DFT results

zinc-blende AsGa (F-43m) | PBEsol | shear modulus (Hill average): 42.93 GPa | Young's modulus (Hill average): 106.7 GPa | elastic constant C11: 109.0 GPa | elastic constant C12: 49.39 GPa | elastic constant C44: 54.81 GPa | Poisson's ratio (Hill average): 0.243; vs measured: shear modulus 46.6 GPa, Young's modulus 118 GPa, C11 121.1 GPa, C12 53.2 GPa (zincblende, single crystal, pure), C44 59.44 GPa (single crystal, 300 K), Poisson's ratio 0.25
GeC (R-3m), (11-20) surface, 13.0 Å film | PBE | mean distance to the nearest neighbour: 1.750 Å | distance between the film's outermost nuclei: 11.83 Å | shortest distance between two atoms: 1.328 Å
(010) ordered Hf0.5Zr0.5O2 surface (Pmmn), slab thickness = 5.4 Å | MACE-MPA-0 (machine-learned potential) | surface energy: 1.58 J/m²
AlF7Na2Ni (Imma) | optB88-vdW | largest spin moment on one atom: 1.695 μB; vs measured: AlF7Na2Ni (phase not stated): ordered moment 1.1 μB (for Ni, 4.2 K, neutron diffraction)